Simulation summary

optB88-vdW run on C15 ZrZn₂ (Fd3̄m, no. 227), uniaxially strained by -3% along [001] finished: volume = 16 Å³/atom [expt.: unstrained ZrZn2 (Fd-3m): volume 16.86 Å³/atom (diffraction)]